Computed values

Crystal, Symmetry, System, experimental value, Theory, Remark, Result
InZrCu4, F-43m, -, -, AM05, -, computed band gap 0.0 eV
Sr2AuIn, Amm2, -, -, MACE-MPA-0 (machine-learned potential), -, volume 33 Å³ per atom
orthorhombic Cu2ZnGeS4, -, uniaxial strain ε = +0.8% along [010], "unstrained Cu2ZnGeS4 (Pmn21): smallest direct gap = 2.38 eV (300 K, electrolyte electroreflectance)", HSEsol, -, computed smallest direct gap 1.743 eV
monoclinic Fe2CoPt8, "C2/m, #12", -, -, DFT (PBEsol), -, net moment 0.9 μB per atom
tetragonal Co2Pt2PdNi, "P4mm, #99", "biaxially strained by +1.5% in the (001) plane, cell otherwise fixed", -, DFT (r2SCAN), -, net moment 1.0 μB per atom
trigonal In2AlP2As, "P3m1, #156", -1.6% isotropic strain within the (0001) plane, -, hybrid DFT (HSE06), -, lattice constant a 4.046 Å; lattice constant c 20.41 Å; density 4.517 g/cm³; mean distance to the nearest neighbour 2.471 Å; shortest distance from P to its first shell of neighbours 2.356 Å; longest distance from P to its first shell of neighbours 2.559 Å
ZrNbC2, P-3m1, -, -, hybrid DFT (HSE06), -, energy of formation -0.9 eV per atom
monoclinic Cs2HgSnS4, "C2, #5", -, -, DFT (PBEsol), -, hole mass (harmonic mean over directions) 1.739 m_e
NbZn2Tl, P4/mmm, -, -, PET-MAD-S 1.6 (machine-learned potential), -, elastic constant C44 72.95 GPa; Poisson's ratio (Hill average) 0.288; longitudinal speed of sound in a polycrystal 4.214 km/s; transverse speed of sound in a polycrystal 2.300 km/s; elastic Debye temperature 295.8 K
Mn2Co3Ge, P-3m1, -, -, DFT (PBEsol), -, energy of formation -0.2 eV per atom
tetragonal Ir12Co2Ru, "I4/m, #87", -, -, DFT (r2SCAN), -, lattice constant a 6.025 Å; lattice constant c 11.46 Å; density 20.16 g/cm³; mean distance to the nearest neighbour 2.679 Å
B2 IrAl, -, -, -, OFR2, doubtful, mean Fermi velocity 4.199 10⁵ m/s
rhombohedral MgCrIn4Se8, "R3m, #160", -, -, PET-OMat-S (machine-learned potential), -, energy of formation -0.6 eV per atom
orthorhombic TaWAs2, "Imm2, #44", -, -, MACE-MPA-0 (machine-learned potential), -, shear modulus (Hill average) 113.1 GPa; Young's modulus (Hill average) 287.4 GPa; Poisson's ratio (Hill average) 0.271; longitudinal speed of sound in a polycrystal 5.280 km/s; transverse speed of sound in a polycrystal 2.961 km/s; elastic Debye temperature 384.9 K
orthorhombic FeCoPtAu5, "Pmm2, #25", -, -, DFT (r2SCAN), -, volume 16 Å³ per atom
C9H9ClO3, P21, at 2 GPa, -, rVV10, -, computed smallest direct gap 2.772 eV
orthorhombic CrIr5, "Cmmm, #65", 120° spiral spin structure, -, DFT (PBEsol), -, volume 14 Å³ per atom
monoclinic K2PbSnGeTe4, "Cm, #8", -, -, MS2, doubtful: it includes the strain energy of another functional's geometry, energy of formation -0.5 eV per atom
triclinic TiGeSe4O12, "P-1, #2", -, -, MACE-MPA-0 (machine-learned potential), -, shear modulus (Hill average) 18.78 GPa; Young's modulus (Hill average) 44.96 GPa; Poisson's ratio (Hill average) 0.197; longitudinal speed of sound in a polycrystal 3.664 km/s; transverse speed of sound in a polycrystal 2.250 km/s; elastic Debye temperature 295.7 K
V2Ir3Zn, P4/mmm, at 1.5 GPa, -, DFT (PBEsol), -, computed band gap 0.0 eV
tetragonal LiZn2ScO4, "I-42m, #121", with the lattice vectors of LiZn2GaO4, -, MACE-MPA-0 (machine-learned potential), -, elastic constant C44 58.35 GPa; Poisson's ratio (Hill average) 0.370; longitudinal speed of sound in a polycrystal 6.408 km/s; transverse speed of sound in a polycrystal 2.909 km/s; elastic Debye temperature 428.3 K
1T'-TaTe2, -, -, "a = 14.76, b = 3.63, c = 9.32 Å (X-ray diffraction at room temperature, on the paper's own axes), density = 9.4 g/cm³ (monoclinic, 298 K)", r2SCAN+D3(BJ), -, lattice constant a 14.82 Å; lattice constant b 3.660 Å; lattice constant c 9.446 Å; density 9.100 g/cm³; mean distance to the nearest neighbour 2.736 Å; β of the conventional cell 111.2 °
CoAg, P21/m, -, -, DFT (r2SCAN), -, energy of formation 0.4 eV per atom
tetragonal Sr2Sn2SeS3, "I4/mmm, #139", -, -, mTASK, -, hole mass (harmonic mean over directions) 0.064 m_e